DFT results

We ran r²SCAN on PbBe₁₅Se₈S₈ in #42 and found that its high-frequency dielectric constant ε∞ (r2SCAN) is 5.70.

When wurtzite-derived Zn₂SbN₃ (001) is calculated with r²SCAN (remark: may be polar), the specific surface energy is 1.44 J/m^2.

We ran the study of a defect (r2SCAN, against HSE06's band edges, with one trapped carrier's self-interaction removed) on a sodium interstitial defect (Naᵢ) in GeSe₂ in #43 and found that its defect formation energy E_f (EF at midgap, most favorable chemical potentials) is 0.01 eV and its interstitial formation energy at mid-gap (elemental reference) is -2.12 eV.

We ran r2SCANh on Be₂TeS in #122 and found that its theoretical E_gap is 3.12 eV.

We ran LDA on Al₅C₃N in #186 (compare: mixture) and found that its DFT-LDA atomic volume is 11.04 A^3/atom and its LDA-calculated formation enthalpy ΔHf at 0 K is -0.436 eV/atom. Measurements on it find a volume of 11.22 Å³/atom (diffraction).

When a zinc interstitial defect (Znᵢ) in HgCd₄Te₅ in #160 is calculated with r2SCAN+rVV10 (remark: with one Hg atom pushed out of its site, may include the filling of a band, with the framework broken), the interstitial zinc binding energy is -0.88 eV.

We ran r²SCAN on NaCuTe in P63/mmc and found that its shear modulus μ is 20 GPa and its Young's modulus is 51 GPa.

We ran r²SCAN on Ti₆CN₂ (103) in #136 and found that its specific surface energy is 2.78 J/m^2.

We ran r²SCAN on AgIn₃As₂Te₂ (001) in #115 and found that its specific surface energy is 0.21 J/m^2.

When CaCu5-type SrCu₅ (202̄1) in #191 is calculated with r²SCAN, the work function Φ is 3.23 eV.

We ran r²SCAN on Zr₂Ga₃ (100) in #43 and found that its specific surface energy is 1.64 J/m^2.

We ran the study of a defect in DD-RSH-CAM (with r2SCAN's lattice and size correction) on a sulfur interstitial defect (Sᵢ) in Ba₆ZrO₈ in #225 and found that its donor level below the CBM (DD-RSH-CAM) is 2.21 eV, its defect acceptor level above the VBM (DD-RSH-CAM) is 3.25 eV and its distance of the deepest charge transition level from the closer band edge, calculated with DD-RSH-CAM is 2.21 eV.

When Cs₁₀AsNS₈Cl₄ in #44 is calculated with HSEsol, the total magnetic moment per atom is 0.00 μB per atom.

We ran r2SCAN+rVV10 on hcp Sc (101̄1) and found that its specific surface energy is 1.44 J/m^2.

We ran r²SCAN on CdZn₂S₃ (310) in #36 and found that its specific surface energy is 0.47 J/m^2.

When MgCdZn₂Te₄ in #121 is calculated with the study of doping limits (r2SCAN+rVV10, against HSE06's band edges), the E_CBM − E_pin for n-type doping is 0.25 eV and the E_pin(p-type) − E_VBM is -0.16 eV.